Simulation summary

Nb₂ZrN (P4/nmm) by r²SCAN => cell volume per atom 15.2 Å³/atom
GeS (P6₃mc) by HSEsol => cell volume per atom 28.4 Å³/atom; vs experiment: GeS (Pnma): volume 20.54 Å³/atom (diffraction)